Simulation summary

At the DFT (PBEsol) level, Sr2Pd2TeSeO12 in C2, #5 shows a mh* (harmonic average over directions) of 3.857 m_e, a polycrystalline shear modulus in the Voigt-Reuss-Hill approximation of 47.98 GPa, a Young's modulus (Voigt–Reuss–Hill average) of 125.0 GPa, a Voigt-Reuss-Hill Poisson ratio ν_VRH of 0.302 and a polycrystalline longitudinal elastic wave velocity vl of 5.616 km/s.
At the DFT (r2SCAN) level, half-Heusler TiPtGe (+2.4% [001]/[110] shear strain) shows a mh* (harmonic average over directions) of 0.614 m_e, an energy relative to the unstrained structure of 2.793 meV per atom and a shearing stress (τ) of 2.125 GPa.
According to r2SCAN+D3(BJ), C6H6N2O4S in Cc, #9 (remark: doubtful) has a mh* (harmonic average over directions) of 2.868 m_e.
At the DFT (r2SCAN) level, YAuOS in Cmme (remark: doubtful) shows a mh* (harmonic average over directions) of 0.333 m_e.
According to DFT (PBEsol), ordered Ba0.5Sr0.5Ga2O4 in P1, #1 (at the lattice parameters of BaSrAl4O8) has a mh* (harmonic average over directions) of 1.259 m_e.
At the DFT (r2SCAN) level, BaHfAsPO8 in Cm, #8 (remark: doubtful) shows a mh* (harmonic average over directions) of 3.874 m_e.
At the DFT (r2SCAN) level, Ga2Se3S2 in Cm, #8 (remark: doubtful) shows a mh* (harmonic average over directions) of 0.845 m_e.
According to mTASK, Si3H12AlN in R3m, #160 (remark: doubtful) has a mh* (harmonic average over directions) of 3.370 m_e.
At the mBJ level, PbGeSi4N8 in I-4, #82 (+3% [100]/[001] shear strain) (remark: doubtful) shows a mh* (harmonic average over directions) of 1.596 m_e.
At the DFT (r2SCAN) level, Li3TaO4 in Pmn2_1, #31 (remark: doubtful) shows a mh* (harmonic average over directions) of 3.303 m_e.
At the mBJ level, Mg2SnSi2O8 in C2/m shows a mh* (harmonic average over directions) of 3.517 m_e.
According to DFT (r2SCAN), ordered PbS0.2Te0.8 in R-3m, #166 (+0.75% (11-20) biaxial strain) has a mh* (harmonic average over directions) of 0.145 m_e, an energy relative to the unstrained structure of 0.926 meV per atom and an average in-plane stress (tensile positive) of 0.613 GPa.
At the DFT (PBEsol) level, Na2Li2HfS2O2 in C2/m shows a mh* (harmonic average over directions) of 0.632 m_e.
According to HSE06+D3, SeF6 in Im-3m, #229 (under 6 GPa) (remark: doubtful) has a mh* (harmonic average over directions) of 4.625 m_e.
At the MS2 level, Cs2SiH6 in Fm-3m, #225 (uniaxial strain ε = -1% along [001]) (remark: doubtful) shows a mh* (harmonic average over directions) of 2.211 m_e.
According to rSCAN, post-aragonite CaCO3 in Pmmn (at 4 GPa) (remark: doubtful) has a mh* (harmonic average over directions) of 1.374 m_e.
At the hybrid DFT (HSE06) level, MgGaSiN3 in Cc, #9 (-1% (001) biaxial strain) (remark: doubtful) shows a mh* (harmonic average over directions) of 1.234 m_e.
According to DFT (PBEsol), Rb2KAg3Sb2 in R-3m, #166 (+2% (10-10) biaxial strain, out-of-plane dimension fixed) (remark: doubtful) has a mh* (harmonic average over directions) of 0.688 m_e.
According to TASK, C4H6N6O3 in C2/c, #15 (under 1 GPa) (remark: doubtful) has a mh* (harmonic average over directions) of 5.367 m_e.
At the rMS-RPBEl level, ordered Ba1.5Sr0.5GeO3 in P-3m1, #164 shows a mh* (harmonic average over directions) of 1.047 m_e.
At the PBEsol+D3(BJ) level, Na2H2Te in C2/c, #15 shows a mh* (harmonic average over directions) of 1.365 m_e.
According to HSE06+D3, SiF4 in C2/c, #15 (+2% (001) biaxial strain) (remark: doubtful) has a mh* (harmonic average over directions) of 7.553 m_e.
At the optB88-vdW level, LaSn2BiO6 in R-3, #148 (uniaxial strain ε = +1.5% along [11-20]) shows a mh* (harmonic average over directions) of 1.361 m_e.
At the DFT (r2SCAN) level, Cd5Zn2Se7 in R3m, #160 (+1.5% (0001) biaxial strain, out-of-plane dimension fixed) shows a mh* (harmonic average over directions) of 0.275 m_e, an energy relative to the unstrained structure of 3.964 meV per atom and an average in-plane stress (tensile positive) of 1.725 GPa.
At the DFT (r2SCAN) level, Ac2CrAlO6 in P4/mmm, #123 (remark: not the ground state) shows a mh* (harmonic average over directions) of 1.705 m_e, a polycrystalline shear modulus in the Voigt-Reuss-Hill approximation of 128.5 GPa, a Young's modulus (Voigt–Reuss–Hill average) of 317.4 GPa, a single-crystal elastic constant C11 of 378.0 GPa, a single-crystal elastic constant C12 of 101.8 GPa and a single-crystal elastic constant C13 of 118.4 GPa.
At the rVV10 level, C12H8AuN5O3 in C2, #5 (remark: doubtful) shows a mh* (harmonic average over directions) of 2.445 m_e.
At the TASK level, 2H-ZnS shows a mh* (harmonic average over directions) of 0.504 m_e. As measured, it has a hole mass of 0.49 m_e (in the basal plane, top).
At the DFT (LDA) level, BeCu2I4 in I-42m, #121 shows a mh* (harmonic average over directions) of 0.523 m_e.
At the hybrid DFT (HSE06) level, ZrGeSiN4 in Imma, #74 (remark: doubtful) shows a mh* (harmonic average over directions) of 0.673 m_e.
According to DFT (r2SCAN), Hg2PbSiP4 in I-4, #82 (remark: doubtful: the gap is so narrow that the bands may be inverted) has a mh* (harmonic average over directions) of 0.058 m_e.
According to DFT (r2SCAN), Ag3NbS3Te in R3m, #160 has a mh* (harmonic average over directions) of 0.673 m_e.
According to DFT (r2SCAN), NaLiBeGeSe4 in I-4, #82 has a mh* (harmonic average over directions) of 0.645 m_e.